Computed values

compound; symmetry; case; method; result; measured
rhombohedral Ti2InN; R-3m; -; r2SCAN; V/N 14.8 Å³/atom; -
GdSI; Pmmn; -; r2SCAN+rVV10; area-normalized exfoliation energy 11.6 meV/Å²; -
triclinic Cs3GaNb4W4O24; P1; -; r2SCAN+U; V/N 15.8 Å³/atom; -
chalcopyrite CuBS2; -; -; the study of doping limits (r2SCAN, against HSE06's band edges); "n-type doping limit below the conduction band minimum 1.49 eV; p-type doping limit above the VBM -0.72 eV"; -
triclinic AlPaBr4Cl3F; P1; -; r2SCAN; V/N 33.7 Å³/atom; -
cubic Sn4Te3Se; Pm-3m; -; r2SCAN+rVV10; V/N 30.6 Å³/atom; -
hexagonal Y2ZrN3; P63/mmc; -; r2SCAN; V/N 13.7 Å³/atom; -
Li2CuP; P63/mmc; -; HSE06; calculated band-gap energy 0.00 eV; -
monoclinic MgZn5Ga3Sb3N12; Pc; -; r2SCAN+rVV10; "modulus of elasticity in shear 80 GPa; Young's modulus (Y) 206 GPa"; -
InAl4N5; I-4; -; r2SCANh; calculated band-gap energy 4.13 eV; Al0.8In0.2N (alloy, P63mc): band gap 4.44 eV (film, in the basal plane, 300 K, spectroscopic ellipsometry)
tetragonal Cd5SeS4; I4/m; Cl atom occupying a S lattice site; the study of a defect (r2SCAN, against HSE06's band edges); energy of formation of the defect with the Fermi energy at the gap centre, in the growth limit that favours it -1.00 eV; -
RaRhAl4; P4/nbm; (001) surface; r2SCAN; surface energy σ 0.54 J/m²; -
V5Ru; Cmmm; -; r2SCAN; "modulus of elasticity in shear 61 GPa; Young's modulus (Y) 168 GPa"; -
triclinic LiZn7Ti8N16; P1; interstitial H atom; r2SCAN; "binding energy (BE) of one additional H atom 1.65 eV; relaxation volume of one H interstitial 4.5 Å³; change in total magnetic moment of the cell on adding one H atom -0.64 μB"; -
V5Se8; P-1; (100) surface; PBEsol; work function Φ 5.07 eV; -
tetragonal MnRh3Ga4; I4/mmm; neutral Mn vacancy, Mn-rich; r2SCAN; formation energy E_f -0.21 eV; -